Calculated properties

GGA-PBEsol predicts that hexagonal close-packed Ru has an effective isotropic shear modulus μ of 216 GPa, an aggregate Young's modulus of 538 GPa, an isotropic transverse contraction ratio of 0.243, a C11 of 630 GPa, a C12 of 206 GPa and a C13 of 191 GPa. Experimentally, it has a shear modulus of 168.6 GPa, a Young's modulus of 411.88 GPa, a Poisson's ratio of 0.25 (hcp, 298 K, annealed), a C11 of 569.9 GPa (hcp, single crystal, 173 K), a C12 of 188 GPa (hcp, 300 K) and a C13 of 168 GPa.

PBE0 predicts that cubic spinel CdIn₂O₄ has a computed band gap of 3.23 eV.

B3LYP predicts that AgAlTe2 in I-42d has a volume per atom of 32.4 Å3/atom. In experiments on it, the volume is 29.31 Å³/atom (diffraction).

PBE+D3 gives BIBO (BiB₃O₆) a formation enthalpy of -2.17 eV per atom.

rVV10 gives Cr3Si-type Nb₃Al a longitudinal sound velocity of 5.41 km/s, a transverse elastic wave velocity of 2.25 km/s and a Debye temperature T_D of 278 K. In the lab, it shows a longitudinal speed of sound of 5.76 km/s (polycrystal, 300 K) and a Debye temperature of 283 K (calorimetric, low-temperature specific heat).

BLYP predicts that Pd(IO₃)₂ in Pbca (remark: it relaxed far from the starting structure) has a volume per atom of 19.4 Å3/atom. Measurements on it find a volume of 14.76 Å³/atom (293 K, diffraction).

DD-RSH-CAM with spin-orbit coupling predicts that BaV₂O₅(SeO₃) in Pnma (based on the r2SCAN crystal structure) has a computed minimum direct band gap of 4.73 eV. In the lab, it shows a band gap of 2.13 eV (powder, UV-vis diffuse reflectance).

PBE+D3 gives Th3P4-type Hf₃N₄ a formation enthalpy of -1.66 eV per atom.

revPBE+D3 predicts that bowieite (Rh₂S₃) has a formation enthalpy of -0.61 eV per atom. As measured, it has a formation enthalpy of -262.47 kJ/mol, or -0.54406 eV/atom (298 K).

revPBE+D3 gives scheelite SrWO4 in I41/a a high-frequency dielectric constant ε_∞ of 3.47.

CAM-B3LYP predicts that Tm2CdS4 in Fd-3m (on the r2SCAN structure) (remark: 4f levels left out) has a computed minimum direct band gap of 4.86 eV. Experiment gives it a band gap of 2.4 eV (spinel).

revPBE+D3 gives alpha-CuInSe₂ a longitudinal sound velocity of 3.92 km/s, a transverse elastic wave velocity of 1.87 km/s and a Debye temperature T_D of 214 K. Experiment gives CuInSe2 (I-42d) a longitudinal speed of sound of 3.77 km/s (diamond-like, literature experiment), a transverse speed of sound of 1.982 km/s (polycrystal, 295 K, ultrasonic pulse-echo) and a Debye temperature of 221.9 K (chalcopyrite).

vdW-DF2 predicts that CsMnBr₃ in P6₃/mmc has a formation enthalpy of -1.36 eV per atom.

BLYP predicts that scheelite-type LiGdF₄ has a high-frequency dielectric constant ε_∞ of 2.38.

LC-ωPBE predicts that Bi₇O₅F₁₁ in C2 (based on the r2SCAN crystal structure) has a computed minimum direct band gap of 10.39 eV. As measured, it has a band gap of 4.05 eV (UV-vis diffuse reflectance).

r2SCAN+rVV10 gives Y₃Fe₅O₁₂ in Ia-3d a net magnetization of 0.25 μB/atom. Experiment gives it a saturation moment per atom of 0.25 μB (garnet, approximate value).